DFT results

LiNbO3-type ZnSnO₃ in R3c, under biaxial strain of +1.5% in the (11-20) plane, other dimensions fixed by PBEsol+D3(BJ) → conduction-band effective mass 0.17 m_e
trigonal WMoS₂Te₂ in P-3m1 by r²SCAN+D3(BJ) → heat of formation -0.55 eV per atom
tetragonal NaLaTi₂O₆ in P4/mmm, at p = 10 GPa by AM05 → theoretical minimum direct band gap 2.155 eV
monoclinic Ti₂CoGe₂ in C2/m, at p = 15 GPa by HSE06 (remark: doubtful: the average over energy may be far from the value at the Fermi level itself, and can even change the other way) → density of states within about 0.2 eV of the Fermi energy 0.388 states/eV per atom
monoclinic HgN₃ in P2₁/c by rev-vdW-DF2 → theoretical energy gap 2.06 eV
monoclinic Ca₄Pd₃PtZn₂ in C2 by PET-OMat-S (machine-learned potential) → G_Hill 26.11 GPa, Hill-averaged Young's modulus 68.76 GPa, polycrystalline Poisson's ratio ν (Hill average) 0.317, longitudinal sound velocity v_l (polycrystalline) 3.978 km/s, polycrystalline transverse sound velocity 2.061 km/s, Debye temperature Θ_D from the average sound velocity 246.0 K
tetragonal YPd₅Al₂ in I4/mmm by LDA (remark: doubtful: it includes the strain energy of another functional's geometry) → heat of formation -0.95 eV per atom
rhombohedral Hf₂MnCo₃ in R-3m by PBEsol → density of states within about 0.2 eV of the Fermi energy 1.137 states/eV per atom, spin polarization near E_F 8.10 %, G_Hill 92.85 GPa, Hill-averaged Young's modulus 240.6 GPa, elastic constant C11 330.0 GPa, elastic constant C12 107.1 GPa
tetragonal Fe₄PtPd₂Ni₃ in P4mm by r2SCAN → total magnetic moment per atom 1.53 μB/atom
Ti2PBi in P63/mmc by vdW-DF2 → theoretical energy gap 0.00 eV
hexagonal BaCo₂Ge in P6₃/mmc by SevenNet-l3i5 (machine-learned potential) → G_Hill 31.62 GPa, Hill-averaged Young's modulus 83.98 GPa, elastic constant C11 213.6 GPa, elastic constant C12 89.43 GPa, elastic constant C13 34.53 GPa, elastic constant C33 86.27 GPa
monoclinic Hf₂VS₂Se₄ in Cm, biaxial ε_∥ = -1%, (001) plane by r²SCAN+D3(BJ) → total magnetic moment per atom 0.13 μB/atom
cubic CaAg in Pm-3m by r2SCAN → V/N 25.0 Å³ per atom; vs experiment: CaAg (Cmcm): volume 27.22 Å³/atom (diffraction)
hexagonal Sc₂Al in P6₃/mmc, biaxial ε_∥ = -0.5%, (10-10) plane by r2SCAN → V/N 21.2 Å³ per atom
VReFe4 in F-43m, +2% biaxial strain in the (001) plane by PBEsol → density of states within about 0.2 eV of the Fermi energy 1.432 states/eV per atom, spin polarization near E_F 14.32 %, largest on-site spin moment 1.107 μ_B, MAE per atom (> 0 for easy axis) -0.055 meV atom⁻¹, uniaxial magnetocrystalline anisotropy constant K_u (positive for easy axis) -0.768 MJ/m³, orbital contribution to the magnetic moment of the most magnetic element 0.041 μ_B
monoclinic In₃GaP₃Sb in Cm by LAK (remark: doubtful: it includes the strain energy of another functional's geometry) → heat of formation -0.35 eV per atom